| Compound | Symmetry | System | Method | Cell volume per atom [Å³ per atom] | experimental value |
|---|---|---|---|---|---|
| tetragonal InTe | I4/mcm | -0.75% uniaxial strain along [110] | GGA-PBE | 33 | unstrained InTe (Fm-3m): volume 29.22 Å³/atom (diffraction) |
| Mg₂Cd₂SeTe₃ | Pmmm | - | LDA | 25 | - |